Calculated properties

crystal	symmetry	method	atomic volume [Å³ per atom]	lab value
rutile NbO2	P42/mnm	PET-OMat-S (machine-learned potential)	12.3	NbO2 (I41/a): volume 11.68 Å³/atom (diffraction)